DFT results

Pd1 Se6 W1 Zr1, As substituting for Se (As<sub>Se</sub>) (site 4 of 6) in a sheet, 1 out of 18 by r²SCAN+SOC (remark: doubtful) -> electron work function 5.43 eV
La2AlSi (space group P21/m), (110) surface, 10.0 Å film by HISS -> computed band gap 0.00 eV
Ag2 In4 La1 Pd1 (space group #166) by DFT-PBEsol -> incompressibility 77 GPa
Fe3 Ir1 Si4 Sr4 (space group #115), neutral Fe vacancy (V<sub>Fe</sub>) (site 3 of 3), simulation box of 24 atoms by DFT-r2SCAN -> DOS within ~0.4 eV of E<sub>F</sub> 0.746 states/eV per atom
cesium hexafluorobromate(V) (space group #166) by DFT-HSE06 -> volume 19.4 Å³ per atom [observed: CsBrF6 (R-3): volume 17.48 Å³/atom (diffraction)]
ordered Zr<sub>0.5</sub>Ti<sub>0.5</sub>Fe (space group #123), neutral Ti vacancy (V<sub>Ti</sub>), 32-atom cell, chemical potentials of the pure elements by DFT-HSE06 (remark: doubtful: it includes the strain energy of another functional's geometry) -> defect formation enthalpy ΔH<sub>f</sub> 4.89 eV
Al4 Ru5 Ti1 (space group #123), (110) facet, 8.5 Å thick film by DFT-PBEsol -> electron work function 4.74 eV
Ni8CrIn7 (space group I4/mmm), close pair by PET-OMat-S (machine-learned potential) -> pair interaction energy E<sub>int</sub> (negative values indicate attraction) 0.034 eV
Co1 Ga3 Zr2, (10-10)-oriented film, thickness: approx. 9 Å, indexing: ordered cell, substitution: Al for outermost Ga by DFT-HSE06 -> DOS within ~0.2 eV of E<sub>F</sub> 0.589 states/eV per atom
Au1 Ca2 N1 (space group #63), (110) facet, 10.3 Å thick film by r²SCAN+D4 (remark: doubtful: it includes the strain energy of another functional's geometry) -> surface energy σ 1.19 J/m^2
Pt3 Se8 Ti1 (space group #164), neutral Pt vacancy (V<sub>Pt</sub>) (site 2 of 2), 36-atom cell, chemical potentials of the pure elements by PET-MAD-S 1.6 (machine-learned potential) (remark: doubtful: it includes the strain energy of another functional's geometry) -> defect formation enthalpy ΔH<sub>f</sub> 3.63 eV
O3 Ti1 V1 (space group #161) by DFT (LDA) (remark: not the ground state) -> net magnetic moment μ 0.34 Bohr magnetons per atom
Ge3 Ni1 Pd4 Pt1 (space group #1) by DFT-r2SCAN -> DOS within ~0.4 eV of E<sub>F</sub> 0.254 states/eV per atom
S2 Sc5 (space group #15), (001) facet, 6.2 Å thick film by DFT-r2SCAN -> mean nearest-neighbor separation 2.572 Å, film thickness measured between the outermost atomic centers 4.978 Å, shortest interatomic distance 2.522 Å
Ga1 Ni14 Ta1 (space group #123), neutral Ni vacancy (V<sub>Ni</sub>) (site 3 of 5), 32-atom cell, chemical potentials of the pure elements by DFT-PBEsol -> defect formation enthalpy ΔH<sub>f</sub> 1.96 eV
disilicon carbide (space group #141) by EV93 -> DOS within ~0.4 eV of E<sub>F</sub> 0.160 states/eV per atom